DFT results

Calculations on ordered CsTiTe₀.₅Se₁.₅ (space group P1) with DFT (r2SCAN) yield a V/N of 37.9 A^3/atom.
With DFT-PBEsol, we obtain for SrBe2PAs (space group I4mm) a V/N of 17.2 A^3/atom.
With hybrid DFT (HSE06), we obtain for Mg6Zn2SeS5Te2 (space group Fmm2) a V/N of 24.7 A^3/atom.
Calculations on Sc2Al3Ge2 (space group C2/m) with BEEF-vdW yield a V/N of 17.9 A^3/atom.
Calculations on Ca2Al2SiGeO8F2 (space group C2) with SevenNet-l3i5 (machine-learned potential) yield a V/N of 11.5 A^3/atom.
With DFT-PBEsol, we obtain for SnGeSb3O10 (space group C2) a V/N of 12.7 A^3/atom.
With r²SCAN+D3(BJ)+SOC, we obtain for Hg₂InRbTe₄ (space group I222) a V/N of 37.9 A^3/atom.
With DFT (r2SCAN), we obtain for ordered AgSbSe₀.₅S₂.₅ (space group Cm) a V/N of 25.0 A^3/atom.
With DFT (LDA), we obtain for ordered CdSe₀.₂₅Te₀.₇₅ (space group Amm2) a V/N of 31.1 A^3/atom.
Calculations on ordered BiInTe₂.₅S₀.₅ (space group Pm) with r²SCAN+D3(BJ) yield a V/N of 31.5 A^3/atom.
Calculations on zircon O₄ScV with hybrid DFT (HSE06) yield a V/N of 11.7 A^3/atom. Experimentally, it has a volume of 11.72 Å³/atom (diffraction).
With DFT-PBEsol, we obtain for Mn2Pd3Ag6 (space group C2/m) a V/N of 15.6 A^3/atom.
Calculations on CoRh₂S₃Se (space group R3̄m) with DFT (r2SCAN) yield a V/N of 16.4 A^3/atom.
Calculations on IrNb (space group Pnma) with DFT-PBEsol yield a V/N of 15.8 A^3/atom. When IrNb (P4/mmm) is measured, the volume is 15.68 Å³/atom (diffraction).
Calculations on ordered CsMg₀.₅Cd₀.₅Sb₀.₅As₀.₅ (space group I2₁2₁2₁) with TPSS yield a V/N of 35.2 A^3/atom.
Calculations on Fe₃Ni₄Pt (space group P1̄) with DFT-PBEsol yield a V/N of 11.4 A^3/atom.
Calculations on Cl₆Cs₂Se (space group Fm3̄m) with DFT-PBEsol yield a V/N of 30.0 A^3/atom. As measured, Cl6Cs2Se (Fm-3m) has a volume of 30.00 Å³/atom (diffraction).
With r²SCAN+D3(BJ), we obtain for Bi₂SSe₂ (space group R3m) a V/N of 28.0 A^3/atom.
With SevenNet-0 (machine-learned potential), we obtain for PbTa₈ (space group I4/mmm) a V/N of 18.7 A^3/atom.
Calculations on AgLa₂OP₂ (space group C2/m) with DFT-PBEsol yield a V/N of 20.4 A^3/atom.
With PET-OMAD-S (machine-learned potential), we obtain for Ca2ScPd3 (space group P4/mmm) a V/N of 19.7 A^3/atom.
With r²SCAN+D3(BJ), we obtain for ordered Bi₂S₀.₅Se₂.₅ (space group Cm) a V/N of 28.6 A^3/atom.
With DFT (r2SCAN), we obtain for BaSr2TeS2 (space group Cc) a V/N of 32.9 A^3/atom.
With PET-MAD-S 1.6 (machine-learned potential), we obtain for Ca2Pd6Sb (space group C2/m) a V/N of 19.1 A^3/atom.